GGA-PBEsol predicts that monoclinic La4AlGa3 (Cm) (+2% biaxial strain in the (001) plane) has a density of states within about 0.2 eV of the Fermi energy of 1.081 states/eV per atom, an E_strain of 5.865 meV/atom and an average in-plane stress (tensile positive) of 1.569 GPa.

rVV10 gives tetragonal MoAu8 (I4/mmm) a density of states within about 0.2 eV of the Fermi energy of 0.645 states/eV per atom, a spin polarisation of the electronic states near the Fermi level of 3.53 % and a largest local magnetic moment (spin contribution) of 2.151 μ_B.

LDA gives cubic AgPtCu4 (F-43m) a density of states within about 0.2 eV of the Fermi energy of 0.392 states/eV per atom.

r²SCAN gives monoclinic ZrTi3Si4 (Cm) (+2% uniaxial strain along [100]) a density of states within about 0.2 eV of the Fermi energy of 0.358 states/eV per atom, an E_strain of 3.193 meV/atom and a σ (uniaxial, tension positive) of 3.299 GPa.

HISS gives hexagonal Zr2PdN (P63/mmc) a density of states within about 0.2 eV of the Fermi energy of 0.609 states/eV per atom.

GGA-PBEsol gives hexagonal Ti4RuAlC2 (P-6m2) (on the lattice of Zr4RuAlC2) a density of states within about 0.2 eV of the Fermi energy of 0.716 states/eV per atom.

GGA-PBEsol gives A15 trimolybdenum silicide (Pm-3n) a density of states within about 0.2 eV of the Fermi energy of 0.490 states/eV per atom.

GGA-PBEsol gives orthorhombic Y2Pt2Sn (Immm) a density of states within about 0.2 eV of the Fermi energy of 0.645 states/eV per atom, a Voigt–Reuss–Hill shear modulus of 38.08 GPa, a Hill Young's modulus E_H of 103.3 GPa, a free-carrier plasma energy averaged over all directions of 4.076 eV, a direction-averaged ρλ of 15.89 10⁻¹⁶ Ω m² and a Poisson's ratio (Voigt–Reuss–Hill average) of 0.357.

SCAN+rVV10 gives monoclinic AgPt7Ge2 (Cm) (remark: doubtful) a density of states within about 0.2 eV of the Fermi energy of 0.472 states/eV per atom.

LDA gives rhombohedral GeSbTe3 (R3m) (-0.8% uniaxial strain along [1-100]) a density of states within about 0.2 eV of the Fermi energy of 0.533 states/eV per atom, an E_strain of 0.199 meV/atom and a σ (uniaxial, tension positive) of -0.311 GPa.

revTPSS predicts that orthorhombic Co2N (dicobalt nitride) (Pnnm) has a density of states within about 0.2 eV of the Fermi energy of 0.867 states/eV per atom.

r²SCAN predicts that WV2S2Se4 (Cm) (on the lattice of WMo2S2Se4) has a density of states within about 0.2 eV of the Fermi energy of 0.187 states/eV per atom, a spin polarisation of the electronic states near the Fermi level of -13.47 % and a largest local magnetic moment (spin contribution) of 1.142 μ_B.

optB88-vdW predicts that tetragonal Au3InBi2 (I4/mmm) (remark: doubtful) has a density of states within about 0.2 eV of the Fermi energy of 0.493 states/eV per atom.

AM05 predicts that trigonal Ni2Zn2Ge (P-3m1) (remark: doubtful: the average over energy may be far from the value at the Fermi level itself, and can even change the other way) has a density of states within about 0.2 eV of the Fermi energy of 0.438 states/eV per atom.

optB86b-vdW gives Hf2ZrCN (R3m) a density of states within about 0.2 eV of the Fermi energy of 0.671 states/eV per atom.

LDA predicts that Ca2LaO2 (R-3m) has a density of states within about 0.2 eV of the Fermi energy of 0.429 states/eV per atom.

HSEsol+SOC predicts that hexagonal Ti5Zr (P-62m) (on the lattice of Ti5Ta) has a density of states within about 0.2 eV of the Fermi energy of 0.618 states/eV per atom.

r²SCAN predicts that SrEuPt2Ge6 (Amm2) has a density of states within about 0.2 eV of the Fermi energy of 0.406 states/eV per atom, a spin polarisation of the electronic states near the Fermi level of 22.43 %, a Voigt–Reuss–Hill shear modulus of 38.50 GPa, a Hill Young's modulus E_H of 101.3 GPa, a largest local magnetic moment (spin contribution) of 6.850 μ_B and a Poisson's ratio (Voigt–Reuss–Hill average) of 0.316.

HSE06 gives tetragonal Hf4RhZn (P4/mmm) a density of states within about 0.2 eV of the Fermi energy of 0.453 states/eV per atom, a Voigt–Reuss–Hill shear modulus of 63.94 GPa, a Hill Young's modulus E_H of 164.8 GPa, an elastic stiffness constant C11 of 213.2 GPa, an elastic stiffness constant C12 of 93.06 GPa and an elastic stiffness constant C13 of 99.70 GPa.

r²SCAN predicts that trigonal Y2ZrN3 (P-3m1) (at 4 GPa) has a density of states within about 0.2 eV of the Fermi energy of 0.180 states/eV per atom.

r²SCAN gives FeAl (Imma) (+3% biaxial strain in the (001) plane) a density of states within about 0.2 eV of the Fermi energy of 0.531 states/eV per atom, a Fermi velocity averaged over the Fermi surface of 4.110 10⁵ m/s, a spin polarisation of the electronic states near the Fermi level of -52.96 %, a largest local magnetic moment (spin contribution) of 2.509 μ_B, an E_strain of 19.05 meV/atom and an average in-plane stress (tensile positive) of 7.524 GPa. Experimentally, unstrained FeAl (Pm-3m) has an ordered moment of 0 μB (for Fe).

optPBE-vdW predicts that tetragonal Ba4LiZn (P4/mmm) has a density of states within about 0.2 eV of the Fermi energy of 1.203 states/eV per atom.

rSCAN gives hexagonal Co3Si (P63/mmc) (+3% biaxial strain in the (10-10) plane) a density of states within about 0.2 eV of the Fermi energy of 1.004 states/eV per atom.

LDA predicts that orthorhombic VPd2 (Immm) (-2.4% uniaxial strain along [001]) has a density of states within about 0.2 eV of the Fermi energy of 0.844 states/eV per atom and a Fermi velocity averaged over the Fermi surface of 3.999 10⁵ m/s.